DFT (PBE) run on AuPd (112̄0) [R3̄m], 8.4 Å thick film finished: electronic density of states near the Fermi level (within about 0.2 eV) = 0.945 states/eV per atom
r2SCAN+rVV10 run on Pb₄Se₃SnTe₂ (112̄0) [R3m], 4.5 Å thick film (remark: doubtful: it includes the strain energy of another functional's geometry) finished: surface energy = 0.3 J m⁻²
rVV10 run on 2H-Se₂W, Se-site S, 1 in every 16 substituted (remark: doubtful: it includes the strain energy of another functional's geometry) finished: energy of substitution = -0.7 eV
DFT (PBEsol) run on zinc-blende HgSe (110) [F4̄3m], 17.4 Å thick film finished: VBM depth below vacuum = 5.2 eV; vs expt.: HgSe (F-43m): ionisation energy 5.8 eV (photoelectric threshold)
DFT (PBEsol) run on GeO₈Sn₃ [Pmmm], Sn-site Bi (site 3 of 3), 1 in every 6 substituted finished: length of lattice vector a = 3.183 angstrom, cell length b = 6.672 angstrom, cell parameter along the c axis = 6.760 angstrom, ⟨d⟩ from the doped site to its 6 NNs = 2.173 angstrom, atomic volume change ΔΩ/Ω0 = 3.482 %
DFT (PBE) run on Hf₂IMgN₃ [P4/mmm], Mg-site Bi, 1 in every 4 substituted finished: energy of substitution = 6.5 eV
r2SCAN meta-GGA run on HfN₂Zr [P4/mmm] finished: electronic density of states near the Fermi level (within about 0.4 eV) = 0.312 states/eV per atom, ΔH_mix relative to HfN (Fm3̄m) and ZrN (Fm3̄m) = 4.422 meV per atom
r2SCAN meta-GGA run on N₃Nb₂Ti (010) [Cmcm], 22.9 Å thick film finished: E_vac − EF = 3.7 eV
DFT (PBEsol) run on AlInN₂ [Cm] finished: mean atomic volume = 13 A^3/atom
MACE-MPA-0 (machine-learned potential) run on CdInAlO4 [R3m], (11-20) surface, 6.6 Å film finished: surface energy = 0.8 J m⁻²
DFT (PBEsol) run on Bi₂O₂Te (101) [I4/mmm], 3.8 Å thick film finished: E_vac − E_CBM = 3.7 eV
r2SCAN meta-GGA run on Si2N2O [Cmc21], neutral Si vacancy, 30-atom cell finished: net spin magnetization integrated over the cell = 4 μB, maximum atom-resolved spin moment = 0.642 μB
DFT (PBEsol) run on AlAs₂Ga₃Sb₂ [P3m1], neutral Ga vacancy (next to 1 As and 3 Sb), 32-atom supercell, elemental reference states (remark: doubtful: it includes the strain energy of another functional's geometry) finished: ΔEf = 1.5 eV
MS2 run on FeNi₆Sb [P4/mmm], neutral Ni vacancy (next to 4 Fe and 8 Ni), 32-atom supercell, elemental reference states (remark: doubtful: it includes the strain energy of another functional's geometry) finished: ΔEf = 2.0 eV
DFT (PBE) run on As₃GaIn₄P₂ [Cm] finished: length of lattice vector a = 7.361 angstrom, cell length b = 4.250 angstrom, cell parameter along the c axis = 17.54 angstrom
PET-OMat-S (machine-learned potential) run on CdPtY [I4mm] finished: G_VRH = 29.75 GPa, Hill-averaged Young's modulus = 79.86 GPa, c11 = 116.5 GPa, c12 = 78.99 GPa, c13 = 62.37 GPa, c33 = 119.2 GPa
DFT (PBE) run on Al₄AsP₃ (010) [Cm], 3.9 Å thick film finished: surface energy = 0.7 J m⁻²
HSE06 hybrid DFT run on Al₂Li₂SSe₃ [Pm] (remark: doubtful: it includes the strain energy of another functional's geometry) finished: ΔH_mix relative to LiAlS₂ (R3m) and LiAlSe₂ (R3m) = -16.92 meV per atom
DFT (PBEsol) run on CrF₆Li₂ (100) [P4₂/mnm], 4.6 Å thick film finished: net magnetization = 0.2 Bohr magnetons per atom
DFT (PBE) run on Pt₂Si (100) [I4/mmm], 7.9 Å thick film finished: E_vac − EF = 5.2 eV; vs expt.: Pt2Si (I4/mmm): work function 5.6 eV
r2SCAN+D3(BJ) run on rhombohedral Al₄C₃ [R3̄m], Al-site Hg (site 1 of 2), 1 in every 16 substituted finished: theoretical largest spacing between adjacent energy levels near the Fermi level = 0.826 eV, theoretical electronic gap between occupied and empty levels = 0.000 eV; vs expt.: undoped Al4C3 (R-3m): band gap 2.3 eV (single crystal, optical absorption)
LAK run on AsIn₄P₂Sb [P4̄m2], at a (001) biaxial strain of -0.75% finished: theoretical largest spacing between adjacent energy levels near the Fermi level = 0.334 eV, theoretical electronic gap between occupied and empty levels = 0.334 eV
DFT-LDA run on In4GaAlN6 [P3m1], O substituting for N (site 4 of 6), 1 in 18 finished: theoretical electronic gap between occupied and empty levels = 0.000 eV
revPBE+D3(BJ) run on AsGeSe [Pnna], 2D slab, 3-layer finished: VBM depth below vacuum = 5.4 eV
DFT (PBE) run on Cu₂Ni (100) [C2/m], 7.6 Å thick film finished: surface energy = 2.0 J m⁻²
RPBE run on KNaAu2 [P4/mmm], (110) surface, 5.3 Å film finished: VBM depth below vacuum = 2.8 eV
DFT-LDA run on PtSeTe [P3m1] (remark: doubtful: it includes the strain energy of another functional's geometry) finished: formation enthalpy = -0.4 eV atom⁻¹
r2SCAN+rVV10 run on BaIn4, (100) film, about 7 Å thick finished: theoretical energy band gap = 0.0 eV
HSE06 hybrid DFT run on Al₂Ru (100) [I4/mmm], 6.2 Å thick film finished: E_vac − EF = 4.3 eV
PBE+D3(BJ) run on Sn2SSe3 [Pm], sheet, 2 layers (remark: doubtful) finished: VBM depth below vacuum = 5.9 eV
PET-OMat-S (machine-learned potential) run on Ga2SbAs [Pmm2], neutral Sb vacancy (site 2 of 2), 24-atom cell, from the pure elements finished: ΔEf = 2.3 eV
MACE-MPA-0 (machine-learned potential) run on hcp Al [P63/mmc] finished: mean atomic volume = 16 A^3/atom; vs expt.: Al (Fm-3m): volume 16.41 Å³/atom (diffraction)